DFT results

CrRbF4 [P4/mbm, #127]; PBE+U; net spin moment 0.00 μ_B/atom
TaHf3S6Se2, free-standing 2D crystal, +6% biaxial strain in its plane; DFT (PBE); DOS near E_F (about ±0.2 eV) 0.460 states/eV per atom; E_strain 72.19 meV per atom; average in-plane stress (tensile positive) 4.493 N/m
SbBN2 [P-3m1, #164], +4.5% uniaxial strain along [0001], other dimensions held; DFT-LDA; hole conductivity effective mass (directional harmonic mean) 0.560 m0
Bi2RuFeO6 [Pmm2], -0.5% biaxial strain in the (100) plane; rev-vdW-DF2 (remark: doubtful); cell volume per atom 13.3 Å^3/atom
lithium zinc nitride (LiZnN) [F-43m, #216], +1.6% biaxial strain in the (110) plane, other dimensions held; PBE+D3 (remark: without LO-TO splitting); highest phonon wavenumber at q = 0 (without LO–TO splitting) 506 cm^-1
NbHfC2 [Fd-3m, #227]; BLYP (remark: doubtful: it includes the strain energy of another functional's geometry); enthalpy of formation -0.88 eV atom⁻¹
rutile germanium dioxide [P42/mnm, #136], at 10 GPa; GW (G0W0 from PBE); calculated band gap 3.93 eV; vs experiment: GeO2 (rutile, P42/mnm) at ambient pressure: band gap 4.6 eV (single crystal, spectroscopic ellipsometry)
GaI3O9 [P63, #173], +1.2% biaxial strain in the (0001) plane; DFT (PBE); electron effective mass 0.90 m0
NiCo2Fe [P-6m2, #187]; PET-OMat-S (machine-learned potential); enthalpy of formation 0.03 eV atom⁻¹
CdRbSb [P4/nmm, #129], -1.2% biaxial strain in the (001) plane; r2SCAN meta-GGA; E_strain 1.746 meV per atom; half-trace of the in-plane stress tensor (compression negative) -0.608 GPa
Ga2BSb3 [P3m1, #156]; DFT (PBEsol); cell volume per atom 24.8 Å^3/atom
zinc-blende gallium arsenide [F-43m, #216]; HSE03; calculated band gap 1.23 eV; vs experiment: band gap 1.4 eV (zincblende)
TlPd5As [P4/mmm, #123], +2% uniaxial strain along [100]; DFT (PBE); DOS near E_F (about ±0.2 eV) 0.166 states/eV per atom
ordered AlP0.5As0.5 [R3m, #160], +3% uniaxial strain along [0001]; DFT-LDA; hole conductivity effective mass (directional harmonic mean) 0.256 m0; E_strain 8.390 meV per atom; σ_uniaxial (tensile > 0) 4.244 GPa
SnSi2 [Imm2, #44], +2.25% shear strain between [010] and [001]; DFT (PBE) (remark: doubtful: the gap is so narrow that the bands may be inverted); electron effective mass 0.21 m0
In4ZnSiN6 [Cm, #8]; optB88-vdW; cell volume per atom 14.2 Å^3/atom